1. ordered Sc₀.₇₅Ga₀.₂₅N (P6̄m2): MACE-MPA-0 (machine-learned potential) (remark: without LO-TO splitting) highest zone-center phonon 562 cm⁻¹
2. rutile-type ruthenium dioxide, +0.5% biaxial strain parallel to (110): AM05 calculated band gap 0.00 eV; vs expt.: unstrained RuO2 (rutile, P42/mnm): band gap 0 eV (metallic, no gap)
3. VCr₂GaO₆ (R3): r2SCAN (remark: not the ground state) magnetic moment 0.80 μB per atom
4. Sc₃Hf₂TaIr₆ (Cmmm): LDA density of states within about 0.4 eV of the Fermi level 0.685 states/eV per atom
5. ThRhAs (P4/nmm): PBEsol calculated band gap 0.00 eV
6. Fe₄PtPd₃ (C2/m): SevenNet-0 (machine-learned potential) lowest optical phonon at the zone centre (negative if imaginary) 48.33 cm⁻¹
7. Cr5Ir (P4/mmm), +3% biaxial strain in the (001) plane, other dimensions held: PBEsol (remark: doubtful) energy relative to the unstrained cell 31.30 meV/atom, mean in-plane stress, positive in tension 12.82 GPa
8. strontium metaniobate (SrNb₂O₆) (Pbcn): MACE-MPA-0 (machine-learned potential) lowest optical phonon at the zone centre (negative if imaginary) 55.15 cm⁻¹
9. SiCP2 (Pmn21): PET-OMat-S (machine-learned potential) volume 15.1 Å³ per atom
10. InGa₃Se₄Te₂ (Cm): PET-OMAD-S+D3(BJ) (machine-learned potential) volume 26.0 Å³ per atom
11. vacancy-ordered double perovskite cesium hexachloroplatinate, ε = +1.6% along [110], all other strain components zero: PBEsol mean distance to the nearest neighbour 2.610 Å, shortest distance from Pt to its first shell of neighbours 2.323 Å, longest distance from Pt to its first shell of neighbours 2.323 Å
12. rock salt indium arsenide (Fm3̄m): HSE06 volume 22.7 Å³ per atom; vs expt.: InAs (F-43m): volume 27.79 Å³/atom (diffraction)
13. Cu8Ga (I4/mmm): r2SCAN lattice constant a 7.624 Å, lattice constant c 3.641 Å, density 9.073 g/cm³, mean distance to the nearest neighbour 2.526 Å
14. HfRhPdZn (I-4m2): HSE06 calculated band gap 0.00 eV
15. stillwellite-type lead borophosphate: LC-ωPBE calculated band gap 11.40 eV
16. rock salt tantalum carbide: PBEsol bulk modulus 346 GPa; vs expt.: bulk modulus 330 GPa